compound	space group	method	remark	result	observed
YbIr₂	No. 227	PBE	-	largest atomic moment 0.18 μB; magnetisation 0.05 T; size of the spin polarisation at Fermi level 36 %; lead of parallel spins over the best other order 0.0 meV per magnetic atom	-
CsFeO₄	No. 2	r2SCAN+U	the magnetic order is undecided	largest atomic moment 3.95 μB; magnetisation 0.00 T; lead of parallel spins over the best other order -30 meV per magnetic atom	-
SrCrF₆	No. 12	r2SCAN+U	the magnetic order is undecided	largest atomic moment 1.62 μB; magnetisation 0.23 T; lead of parallel spins over the best other order 1 meV per magnetic atom	-
Zn₃FeS₄	No. 115	r2SCAN	-	largest atomic moment 3.22 μB; magnetisation 0.00 T; lead of parallel spins over the best other order -169 meV per magnetic atom	-
CeScGe	No. 139	r2SCAN	-	largest atomic moment 1.23 μB; magnetisation 0.32 T; size of the spin polarisation at Fermi level 75 %; lead of parallel spins over the best other order -17 meV per magnetic atom	CeScGe (P-1): ordered moment = 1.42 μB (for Ce, 1.5 K, neutron powder diffraction)
Ba₃MnO₄	No. 2	r2SCAN+U	-	largest atomic moment 3.83 μB; magnetisation 0.00 T; lead of parallel spins over the best other order -102 meV per magnetic atom	-
Sc4Co7Ge6	Im-3m	r2SCAN	-	largest atomic moment 0.88 μB; magnetisation 0.00 T; size of the spin polarisation at Fermi level 0.0 %	-
filled skutterudite BaFe₄Sb₁₂	-	r2SCAN	-	largest atomic moment 1.49 μB; magnetisation 0.00 T; size of the spin polarisation at Fermi level 0.0 %; lead of parallel spins over the best other order -44 meV per magnetic atom	-
Rb6V11O28	Cm	r2SCAN+U	the magnetic order is undecided	largest atomic moment 1.39 μB; magnetisation 0.08 T	-
Gd₂Ga₃Ge	No. 187	r2SCAN	-	largest atomic moment 7.16 μB; magnetisation 0.00 T; size of the spin polarisation at Fermi level 0.0 %; lead of parallel spins over the best other order -14 meV per magnetic atom	-
KFeO2	Pbca	r2SCAN+U	-	largest atomic moment 3.68 μB; magnetisation 0.00 T; lead of parallel spins over the best other order -312 meV per magnetic atom	ordered moment = 3.91 μB (for Fe)
K2Mn(SeO3)2	R-3m	PBE	-	largest atomic moment 4.20 μB; magnetisation 0.00 T; lead of parallel spins over the best other order -13 meV per magnetic atom	-